Calculated properties

When the neutral arsenic vacancy in ordered HfAs0.5P0.5 (space group R3m, #160) (52-atom cell) is calculated with r2SCAN+SOC, the density of states within about 0.4 eV of the Fermi energy is 0.247 states/eV per atom.

When a cobalt substitutional on nickel in NiMo7 (space group Im-3m, #229) (1 in 4) is calculated with TM, the density of states within about 0.4 eV of the Fermi energy is 0.851 states/eV per atom, the spin polarization ratio near the Fermi energy is -1.00 % and the maximum local spin moment is 1.488 μB.

We ran BEEF-vdW on a lead substitutional on silver in Al3Cu4Ag (space group Pmma, #51) (1 in 4) and found that its density of states within about 0.4 eV of the Fermi energy is 0.239 states/eV per atom.

When the neutral silver vacancy in AgAu (space group P-3m1, #164) (36-atom cell) is calculated with vdW-DF-C09 (remark: doubtful), the density of states within about 0.4 eV of the Fermi energy is 0.328 states/eV per atom.

When Al8Fe4Ca (space group I4/mmm, #139) is calculated with r2SCAN, the density of states within about 0.4 eV of the Fermi energy is 0.450 states/eV per atom, the spin polarization ratio near the Fermi energy is -37.10 % and the maximum local spin moment is 2.138 μB. Experiment gives it an ordered moment of 0.714 μB (for Fe, 4 K, neutron powder diffraction).

We ran HSE12s on a germanium substitutional on tin (site 1 of 3) in Sn4Zn3CuBa2 (space group C222, #21) (1 in 12) and found that its density of states within about 0.4 eV of the Fermi energy is 0.289 states/eV per atom.

We ran PBEsol on Ni substituting for V (site 1 of 2) in V2CrGaO6 (space group R3) (1 in 8) and found that its density of states within about 0.4 eV of the Fermi energy is 0.447 states/eV per atom, its spin polarization ratio near the Fermi energy is 88.34 %, its total spin moment ms of the cell is 3 μB and its maximum local spin moment is 2.248 μB.

When a zinc substitutional on aluminum (site 1 of 3) in AlAg (space group P3m1, #156) (3.7% Zn) is calculated with mBEEF, the density of states within about 0.4 eV of the Fermi energy is 0.290 states/eV per atom.

We ran rVV10 on C substituting for P in Zr5P2S4 (space group R-3m) (1 in 6) and found that its density of states within about 0.4 eV of the Fermi energy is 0.395 states/eV per atom.

When Zn2Pt7Ca3 (space group C2/m, #12) is calculated with r2SCAN+D3(BJ)-ATM, the density of states within about 0.4 eV of the Fermi energy is 0.470 states/eV per atom.

When the neutral scandium vacancy (next to 2 As, 1 Se and 3 Te) in Sc6As2Te3Se (space group C2/m, #12) (36-atom cell) is calculated with OFR2, the density of states within about 0.4 eV of the Fermi energy is 0.466 states/eV per atom.

We ran r2SCAN on the neutral magnesium vacancy (next to 4 Mg and 4 Zr) in RhZrMg2 (space group F-43m, #216) (32-atom cell) and found that its density of states within about 0.4 eV of the Fermi energy is 0.680 states/eV per atom.

We ran r2SCAN on a hafnium substitutional on strontium in Cu2AgSrSb2 (space group P-3m1, #164) (1 in 4) and found that its density of states within about 0.4 eV of the Fermi energy is 0.286 states/eV per atom.

We ran r2SCAN+rVV10 on Au3PtZr2 (space group P4mm, #99) and found that its density of states within about 0.4 eV of the Fermi energy is 0.366 states/eV per atom.

When a neutral H interstitial in BaPt3Cu2 (space group P6/mmm) (36-atom cell) is calculated with PBEsol, the density of states within about 0.4 eV of the Fermi energy is 0.494 states/eV per atom.

When Ti substituting for Sn in Pd2Sn (space group Pnma) (1 in 8) is calculated with r2SCAN, the density of states within about 0.4 eV of the Fermi energy is 0.394 states/eV per atom.

When Ag3Co5 (space group P3m1, #156) is calculated with r2SCAN, the density of states within about 0.4 eV of the Fermi energy is 0.708 states/eV per atom, the spin polarization ratio near the Fermi energy is -63.52 % and the maximum local spin moment is 2.056 μB.

We ran rev-vdW-DF2 on a tin substitutional on phosphorus in AuBaP (space group P6_3/mmc, #194) (12.5% Sn) and found that its density of states within about 0.4 eV of the Fermi energy is 0.229 states/eV per atom.

When In8AgCa2 (space group P4/mmm, #123) is calculated with PBEsol, the density of states within about 0.4 eV of the Fermi energy is 0.423 states/eV per atom.

We ran HSE06 on the neutral molybdenum vacancy in MoWTi2Te8 (space group P-6m2, #187) (48-atom cell) and found that its density of states within about 0.4 eV of the Fermi energy is 0.268 states/eV per atom.

When Fe substituting for Rh in Rh2AgSn4 (space group R-3m) (1 in 8) is calculated with r2SCAN, the density of states within about 0.4 eV of the Fermi energy is 0.404 states/eV per atom, the spin polarization ratio near the Fermi energy is -3.96 % and the maximum local spin moment is 2.473 μB.

We ran PBEsol on the neutral rhodium vacancy in Al8CuRh2 (space group C2/m, #12) (33-atom cell) and found that its density of states within about 0.4 eV of the Fermi energy is 0.318 states/eV per atom.

We ran HSE06 on Ag4Pt11Ir (space group P4/mmm, #123) (middle pair) and found that its density of states within about 0.4 eV of the Fermi energy is 0.601 states/eV per atom.

When ordered Zr0.5Ti1.5Mn (space group P4/mmm, #123) is calculated with MS-PBEl, the density of states within about 0.4 eV of the Fermi energy is 1.016 states/eV per atom.

When the neutral titanium vacancy in titanium(IV) telluride (TiTe2) (space group R-3m, #166) (36-atom cell) is calculated with HSE06+D3(BJ), the density of states within about 0.4 eV of the Fermi energy is 0.276 states/eV per atom.

We ran rMS-RPBEl on BaSrMgIn (space group F-43m) and found that its density of states within about 0.4 eV of the Fermi energy is 0.783 states/eV per atom.

We ran optB86b-vdW+U on uranium nitride chloride (UNCl) (space group P4/nmm, #129) (remark: doubtful) and found that its density of states within about 0.4 eV of the Fermi energy is 0.026 states/eV per atom and its spin polarization ratio near the Fermi energy is 97.21 %.

When the neutral zirconium vacancy in Al4Cr2Zr (space group I4/mmm, #139) (28-atom cell) is calculated with PBEsol (remark: doubtful: the cells may differ in a second way, such as a distortion that only some of them made, so their differences needn't come from the stated change), the density of states within about 0.4 eV of the Fermi energy is 0.721 states/eV per atom.

When TiNb2C3 (space group C2/m, #12) is calculated with TM, the density of states within about 0.4 eV of the Fermi energy is 0.337 states/eV per atom.

We ran HSE06 on a cadmium substitutional on tin in SnAg2Pd9 (space group P4/mmm, #123) (1 in 4) and found that its density of states within about 0.4 eV of the Fermi energy is 0.609 states/eV per atom.

When the neutral platinum vacancy (next to 6 Ag and 6 Pt) in Ag2Pt3 (space group R-3m, #166) (35-atom cell) is calculated with PBEsol, the density of states within about 0.4 eV of the Fermi energy is 0.846 states/eV per atom.

When a sulfur substitutional on nitrogen in Ga2Ti3N (space group P4_132, #213) (1 in 4) is calculated with BEEF-vdW, the density of states within about 0.4 eV of the Fermi energy is 0.672 states/eV per atom.